Calculated properties

tetragonal NbAs (I4_1md, tetragonal) | PET-OMat-S (machine-learned potential) | mean atomic volume 17.9 Å^3/atom; vs experimental value: volume = 17.39 Å³/atom (diffraction)
hexagonal LiCdSn (P6_3/mmc, hexagonal) | revPBE+D3(BJ) (remark: doubtful: it includes the strain energy of another functional's geometry) | heat of formation -0.16 eV/atom
orthorhombic KLaZr2O6 (Pmm2, orthorhombic) | r2SCAN | theoretical band-gap energy 3.81 eV
matlockite-type SrFCl (P4/nmm), +1.2% biaxial strain in the (001) plane | r2SCAN (remark: doubtful) | directionally averaged hole effective mass (harmonic mean) 1.590 m₀
tetragonal PbTiO2Se (P4/mmm, tetragonal) | MACE-MPA-0+D3(BJ) (machine-learned potential) | lowest optical phonon frequency at Γ (imaginary shown as negative) -317.4 cm-1
fcc Co | PBEsol | density of states within about 0.2 eV of the Fermi energy 1.142 states/eV per atom | mean magnitude of the group velocity on the Fermi surface 3.748 10⁵ m/s | spin polarisation near the Fermi level -74.01 % | largest atomic spin magnetic moment 1.618 μ_B; vs experimental value: Co (cubic close-packed (fcc), nanocrystalline, Fm-3m): ordered moment = 1.8 μB (film, 21.6 nm, for Co, 300 K, SQUID magnetometry)
orthorhombic TiCoPtAl (Pmmm, orthorhombic), (001) plane strained biaxially by -2.4% | PBE | a-axis lattice constant 3.288 Å | b lattice parameter 3.935 Å | c lattice constant 4.258 Å | volumetric mass density 9.913 g/cm³ | average distance from each atom to its closest neighbor 2.564 Å | d_min(Ti–first shell) 2.564 Å
trigonal Co10NiPd (P3m1, trigonal) | PET-OMat-S (machine-learned potential) | heat of formation 0.03 eV/atom
orthorhombic Ti3VSi2Ge2 (Pmmm, orthorhombic), 4 GPa | r2SCAN | mean atomic volume 14.4 Å^3/atom
monoclinic HfPtS4 (P2/m, monoclinic), (100) plane strained biaxially by -2.4% | SevenNet-0+D3(BJ) (machine-learned potential) | mean atomic volume 18.4 Å^3/atom
rock-salt ZrN (Fm-3m, cubic) | PBEsol | density of states within about 0.2 eV of the Fermi energy 0.329 states/eV per atom | mean magnitude of the group velocity on the Fermi surface 10.28 10⁵ m/s
tetragonal BaMnPSb (I4/mmm, tetragonal) | revPBE (remark: doubtful) | density of states within about 0.2 eV of the Fermi energy 0.355 states/eV per atom
alpha-NaOH (Cmcm, orthorhombic) | PBE (remark: doubtful) | lowest optical phonon frequency at Γ (imaginary shown as negative) -191.1 cm-1
monoclinic YScSi2O7 (C2, monoclinic) | r2SCAN | theoretical band-gap energy 5.29 eV
orthorhombic FeNiB2 (Pmn2_1, orthorhombic), under uniaxial strain of +1.5% in the [100] direction | PBEsol (remark: doubtful) | density of states within about 0.2 eV of the Fermi energy 0.281 states/eV per atom
M'-type YTaO4 | PBE | theoretical lowest direct band-gap energy E_dir 4.490 eV; vs experimental value: YTaO4 (C2/c): band gap = 5.0 eV (transmittance)
Hf2CN (P4/mmm), +1% biaxial strain in the (100) plane | PBE | density of states within about 0.2 eV of the Fermi energy 0.226 states/eV per atom | mean magnitude of the group velocity on the Fermi surface 8.863 10⁵ m/s | E(ε) − E(0) 4.113 meV/atom | average in-plane stress (tensile positive) 5.482 GPa
monoclinic In2YAl3N6 (Cm, monoclinic), (001) plane strained biaxially by -0.5% | PBEsol | mean atomic volume 13.0 Å^3/atom
21R-SiC, (0001) plane strained biaxially by -2% | RPBE | directionally averaged hole effective mass (harmonic mean) 0.763 m₀; vs experimental value: unstrained SiC (phase not stated): hole mass = 1 m_e (mean value)
monoclinic HfZrTi2S8 (Pm, monoclinic), (001) plane strained biaxially by -3.6% | PBEsol (remark: doubtful: the gap is so narrow that the bands may be inverted) | directionally averaged hole effective mass (harmonic mean) 0.332 m₀
SnSi5C3Ge3 (Cm) | SevenNet-0 (machine-learned potential) | lowest optical phonon frequency at Γ (imaginary shown as negative) 56.82 cm-1
rhombohedral CdMgC2S6 (R-3, rhombohedral), (0001) plane strained biaxially by +0.5% | r2SCAN | directionally averaged hole effective mass (harmonic mean) 1.136 m₀ | E(ε) − E(0) 0.317 meV/atom | average in-plane stress (tensile positive) 0.582 GPa
orthorhombic FeSb (Cmcm, orthorhombic), (001) plane strained biaxially by +1%, remaining dimensions unchanged | PBEsol | density of states within about 0.4 eV of the Fermi energy 0.854 states/eV per atom | largest atomic spin magnetic moment 1.521 μ_B | E(ε) − E(0) 2.819 meV/atom | average in-plane stress (tensile positive) 2.670 GPa
rhombohedral Pb4SnSe4Te (R3m, rhombohedral) | rev-vdW-DF2 (remark: doubtful: the gap is so narrow that the bands may be inverted) | directionally averaged hole effective mass (harmonic mean) 0.101 m₀
trigonal NbWAl10 (P312, trigonal) | LAK (remark: doubtful) | density of states within about 0.4 eV of the Fermi energy 0.254 states/eV per atom
hexagonal Rb4PCl (P-6m2, hexagonal), 1 GPa | PBEsol | theoretical band-gap energy 0.26 eV
rhombohedral MgCdZn3S5 (R3m, rhombohedral) | PBEsol | a-axis lattice constant 3.885 Å | c lattice constant 48.08 Å | volumetric mass density 3.910 g/cm³ | average distance from each atom to its closest neighbor 2.351 Å
orthorhombic TiSiO4 (Cmmm, orthorhombic), (010) plane strained biaxially by +1.6% | PBE | mean atomic volume 9.6 Å^3/atom
trigonal Rb4GaNbF12 (P-3m1, trigonal) | AM05 | theoretical band-gap energy 3.33 eV
tetragonal B2NAs (P-4m2, tetragonal), (110) plane strained biaxially by -1% | HSE06 | theoretical lowest direct band-gap energy E_dir 0.820 eV
cubic YCd3 (Fm-3m, cubic) | r2SCAN+rVV10 | density of states within about 0.2 eV of the Fermi energy 0.297 states/eV per atom | mean magnitude of the group velocity on the Fermi surface 9.107 10⁵ m/s
hexagonal AlB5N6 (P-62m, hexagonal), 0.5 GPa | HSE06@PBE | theoretical band-gap energy 5.22 eV